First-principles data

crystal	space group	case	method	remark	result	experimental value
TaMoSe4	No. 187	-	rev-vdW-DF2	-	N(E) within ~0.4 eV of E_F 0.369 states/eV per atom	-
ZrSiTe	P4/nmm	sheet, 2 layers	r2SCAN+D3(BJ)	doubtful	E_vac − E_F 4.84 eV	-
LiBr	-	(001) film, about 14 Å thick, with Na for the outermost Li	PBE+D3(BJ)	-	VBM depth below vacuum 6.09 eV	-
zinc-blende InP	F-43m	-	revTPSS	-	average volume per atom 25.9 Å3/atom	volume = 25.27 Å³/atom (diffraction)